Calculated properties

* NiCuS4 (C2/c): hybrid DFT (HSE06) (remark: doubtful: it includes the strain energy of another functional's geometry) ΔH_f -0.16 eV/atom
* Sc4InAlN6 (Pmm2): hybrid DFT (HSE06) computed largest eigenvalue gap in the neighborhood of the Fermi level 1.677 eV, computed E_LUMO − E_HOMO 1.677 eV
* Ti3Mn8Al (P3m1), Hf atom occupying a Ti lattice site (next to 3 Al, 12 Mn and 1 Ti), substituted fraction x = 1/9: DFT (PBEsol) substitution energy 0.18 eV
* L12 Ni3Sn: DFT (PBEsol) a-axis length 3.678 Å [experiment: a = 3.735 Å (diffraction)]